## CoPtNi4 [C2/m]
PBEsol results
formation energy: -0.04 eV per atom

## F₆HfV [#139]
PET-OMat-S (machine-learned potential) results
volume: 17.5 Å³ per atom
expt.: F6HfV (Fm-3m): volume 16.25 Å³/atom (diffraction)

## BaBi₂Pb [#63], lattice fixed to that of BaSnBi₂
r2SCAN results
mean distance to the nearest neighbour: 3.260 Å
mean distance from the Pb site to its 9 nearest neighbours: 3.448 Å

## gamma-manganous sulfide
BLYP results
remark: not the ground state
magnetic moment: 2.49 μB per atom

## AgNbSi₂ [#129]
HSE03+SOC results
bulk modulus: 156 GPa

## tungstia [#113]
DD-RSH-CAM results
theoretical band gap: 3.05 eV
expt.: WO3 (P21/c): band gap 2.7 eV (indirect)

## AgLuPb [#186]
PET-OMat-S (machine-learned potential) results
elastic constant C44: 36.39 GPa
Poisson's ratio (Hill average): 0.308
longitudinal speed of sound in a polycrystal: 2.992 km/s
transverse speed of sound in a polycrystal: 1.574 km/s
elastic Debye temperature: 180.7 K

## BiLuMg₂O₆ [#146]
HSE06 results
formation energy: -2.35 eV per atom